Formula; Space group; Case; Theory; Remark; Result; experiment
BP with Be impurities at 10^17 cm⁻³, grown at 1100 °C under conditions corresponding to 0.5 on a scale from anion-poor (0) to anion-rich (1); -; -; HSE with 25% exact exchange (33% in cubic BN); -; log10 of the holes per cm³ 16.92; -
trigonal PbLa₂I₂; No. 164; -; HSE06; -; calculated least direct gap 0.70 eV; -
AsTeI; P3m1; -; vdW-DF3-opt2; -; formation energy -0.13 eV per atom; -
monoclinic NdPaN₂Se; No. 10; -; r2SCAN; -; bulk modulus 120 GPa; -
Zr3SnB; Pm-3m; -; r²SCAN+rVV10; -; volume 19.8 Å³ per atom; -
TaO(PO4); P4/n; -; a hybrid's calculation of manganese's light (HSE06 ΔSCF on r²SCAN+U's structure, scaled to measurement); -; energy of Mn⁴⁺'s ²E line 1.56 eV; -
orthorhombic KCaH₃; No. 62; -; r2SCAN; -; magnetic moment 0.00 μB per atom; -
Σ5(210) Cu GB with two segregated B atoms; -; -; PBE; -; "boundary energy -0.579 J/m²; segregation energy -1.37 eV per solute; segregation energy of the least bound solute -1.42 eV; boundary expansion 0.564 Å"; -
In2O3: In2O3 with 1 Ga, 1 Sn and 1 H added, and 2 In and 1 O removed, in charge state +2, structure 42f757; -; -; our DFT code (PBEsol); -; energy from the start -0.30 eV; -
LiBr·H2O; Cmcm; ion: Li, by: vacancy, directions: 3; r²SCAN (on a learned potential's structures, which DFT didn't relax again where its forces were small, with any size correction from that potential's own relaxations); -; migration barrier for Li by vacancies in all three directions 0.28 eV; -
rhombohedral Ag₂BeCl₄; No. 148; -; r2SCAN; -; magnetic moment 0.00 μB per atom; -
rhombohedral TlScSe₂; No. 166; -; HSE06+D3; -; calculated band gap 0.90 eV; -
AcIr2; Fd-3m; -; PBE; -; magnetic moment 0.00 μB per atom; -
orthorhombic CsH; No. 63; -; r²SCAN+rVV10; -; volume 28.2 Å³ per atom; CsH (Fm-3m): volume = 32.40 Å³/atom (diffraction)
SnSe with Na impurities at 10^19 cm⁻³, grown at 450 °C under conditions corresponding to 1 on a scale from anion-poor (0) to anion-rich (1); -; -; VASP (PBEsol with hybrid band edges); in holes, at the solubility limit; log10 of the doping limit per cm³ 19.93; -
tetragonal TiCr₄Ge₃; No. 140; (101) surface; learned potential, on a structure that it relaxed and DFT didn't; -; "adsorption energy of H by a learned potential, on a structure that it relaxed and DFT didn't -0.85 eV; adsorption energy of N by a learned potential, on a structure that it relaxed and DFT didn't -1.49 eV; adsorption energy of H less that of N by a learned potential, on a structure that it relaxed and DFT didn't 0.63 eV"; -
orthorhombic Ca₂La₇In₃N₃; No. 65; (010) surface; PBE; -; surface energy 0.82 J/m²; -
ZrTiO4; I-4m2; -; r2SCAN; -; formation energy -3.48 eV per atom; ZrTiO4 (Pbcn): formation enthalpy = -2024.1 kJ/mol, or -3.4964 eV/atom (298 K)
tetragonal PrCoGe; No. 129; -; r2SCAN; -; volume 20.4 Å³ per atom; volume = 19.67 Å³/atom (diffraction)
Ni12Sn3Te2; C2/m; -; r2SCAN; -; magnetic moment 0.00 μB per atom; -
hexagonal Zr₅CuSb₃; No. 193; (112̄0) surface; r2SCAN; -; surface energy 1.48 J/m²; -
NaInSi2O6; C2/c; -; r2SCAN; -; volume 11.7 Å³ per atom; volume = 11.59 Å³/atom (diffraction)
PbAl2O4; Ama2; -; vdW-DF3-opt2; -; calculated band gap 3.67 eV; -
Ag3PS4; Pmn21; -; HSE06; -; calculated band gap 2.33 eV; band gap = 2.43 eV (powder, diffuse reflectance)
CuI with 20% CuBr, doped with 10^16.5 cm⁻³ Li, grown at 240 °C with anion share 0.81; -; -; VASP (PBEsol with hybrid band edges); -; "log10 of the holes per cm³ 18.59; acceptor level 0.167 eV; log10 of the compensating charge per cm³ 17.35"; -
monoclinic CuFeInO₄; No. 8; -; r²SCAN+U; -; magnetic moment 0.00 μB per atom; -
tetragonal Th₂Rh₂In; No. 127; (201) surface; r2SCAN; -; "adsorption energy of whole CH4 in r2SCAN -0.18 eV; energy of CH4's fragments side by side in r2SCAN 0.34 eV"; -
TlAlS2; I4/mcm; -; r2SCAN; -; formation energy -1.02 eV per atom; -
orthorhombic Tl₂CaO₄; No. 63; -; HSE06; -; calculated least direct gap 1.32 eV; -
ScW2B4; Immm; interstitial H; r2SCAN; -; "binding energy of one added H atom -1.51 eV; volume that one added H atom takes up 2.9 Å³; change of the cell's net moment with one H atom added 0.00 μB"; -
RhOF; P21/c; -; r2SCAN; -; bulk modulus 173 GPa; -
cubic Ga₂Al₂C₃; No. 216; -; r2SCAN; -; calculated least direct gap 1.52 eV; -